First-principles data

PET-MAD-S 1.6 (machine-learned potential) gives delta1-MoN ((0001)-plane biaxial strain: +2.4%) a volume of 10.4 Å3/atom. As measured, unstrained MoN (P63mc) has a volume of 10.01 Å³/atom (diffraction).
PBEsol gives Cu3Ge (space group Pm-3m) a volume of 12.3 Å3/atom.
rigid-ion Morse (force field) predicts that cuprite Cu₂O (-1.5% axial strain in the [001] direction) has a volume of 13.0 Å3/atom. In the lab, unstrained Cu2O (Pn-3m) shows a volume of 12.96 Å³/atom (diffraction).
rev-vdW-DF2 predicts that GeBiSbSe₄ (space group R3m, no. 160) has a volume of 26.5 Å3/atom.
PBEsol predicts that Cs2LiBiBr6 (space group Fm-3m) (+0.5% uniaxial strain along [111]) has a volume of 33.8 Å3/atom.
MACE-MPA-0 (machine-learned potential) gives GaSb (space group P4/mmm) a volume of 24.1 Å3/atom.
r2SCAN predicts that Mg3Sb2 (space group P-3m1) has a volume of 26.2 Å3/atom. In the lab, it shows a volume of 26.18 Å³/atom (diffraction).
SevenNet-l3i5 (machine-learned potential) gives CdHgSe₂ (space group P4/mmm, no. 123) (Amm2 symmetry before relaxation) a volume of 24.2 Å3/atom.
MACE-MPA-0 (machine-learned potential) predicts that MnFeGa₂F₁₀ (space group C2/m, no. 12) ((001)-plane biaxial strain: +1.5%) has a volume of 13.8 Å3/atom.
PET-OMat-S (machine-learned potential) gives NiSi (space group F-43m, no. 216) (at p = 12 GPa) a volume of 15.3 Å3/atom. In the lab, NiSi (Pnma) at ambient pressure shows a volume of 12.10 Å³/atom (diffraction).
PBEsol gives ZrTi₃Si₈ (space group C222, no. 21) (-1% axial strain in the [100] direction) a volume of 14.3 Å3/atom.
r2SCAN+rVV10 predicts that PbGe (space group F-43m, no. 216) has a volume of 31.8 Å3/atom.
LDA predicts that TiSi₄C₅ (space group R3m, no. 160) (at p = 6 GPa) has a volume of 10.4 Å3/atom.
PET-OMat-S (machine-learned potential) predicts that InGa3P3As (space group P3m1) has a volume of 23.0 Å3/atom.
MACE-MPA-0 (machine-learned potential) predicts that Sc5GaN6 (space group P-3m1) has a volume of 11.2 Å3/atom.
LAK predicts that Ga₃NPSb (space group P3m1, no. 156) has a volume of 20.8 Å3/atom.
PBEsol gives HfSnC2O8 (space group I-4m2) (at 1.5 GPa) a volume of 9.2 Å3/atom.
BLYP gives B2 CoAl a volume of 12.1 Å3/atom.
LDA predicts that MgHgZnS3 (space group P3m1) (-2.4% biaxial strain in the (0001) plane) has a volume of 21.0 Å3/atom.
MACE-MPA-0+D3(BJ) (machine-learned potential) predicts that W₄SSe₇ (space group Pm, no. 6) has a volume of 20.4 Å3/atom.
GFN1-xTB (tight binding) predicts that SiSn (space group P6₃mc, no. 186) (at p = 6 GPa) has a volume of 25.3 Å3/atom.
CHGNet 0.3.0 (machine-learned potential) gives InGa₂ScN₄ (space group P3m1, no. 156) (+1% axial strain in the [0001] direction) a volume of 13.5 Å3/atom.
PET-OMat-S (machine-learned potential) predicts that Sc₂GaN₃ (space group I4/mmm, no. 139) (-2.4% axial strain in the [001] direction) has a volume of 11.0 Å3/atom.
MACE-MPA-0 (machine-learned potential) gives ScCuMn₂S₄ (space group P4/mmm, no. 123) (at p = 2 GPa) a volume of 15.9 Å3/atom.
PBE gives α-CdSO₄ (space group Pmn2₁, no. 31) ((100)-plane biaxial strain: +2%) a volume of 13.4 Å3/atom. Experimentally, unstrained CdSO4 (Pmn21) has a volume of 12.12 Å³/atom (diffraction).
GFN1-xTB (tight binding) predicts that TiO₂ (space group Fd-3m, no. 227) has a volume of 21.2 Å3/atom. Measurements on TiO2 (P42/mnm) find a volume of 10.39 Å³/atom (diffraction).
PET-OMAD-S+D3(BJ) (machine-learned potential) gives WMo₃S₈ (space group Cm, no. 8) (+1% axial strain in the [010] direction) a volume of 16.3 Å3/atom.
CHGNet 0.3.0 (machine-learned potential) predicts that Y2CoAl8 (space group P4/mmm) (at 10 GPa) has a volume of 16.5 Å3/atom.
MACE-MPA-0 (machine-learned potential) predicts that TiVCSn (space group Pmm2) (at 10 GPa) has a volume of 15.6 Å3/atom.
r2SCAN gives NaLuTi2O6 (space group Amm2) a volume of 11.5 Å3/atom.
PET-OMAD-S (machine-learned potential) predicts that CuRh2N2Cl2 (space group R3m) (+2.25% biaxial strain in the (11-20) plane) has a volume of 14.1 Å3/atom.
rVV10 gives Ga₂NI (space group P3m1, no. 156) a volume of 22.5 Å3/atom.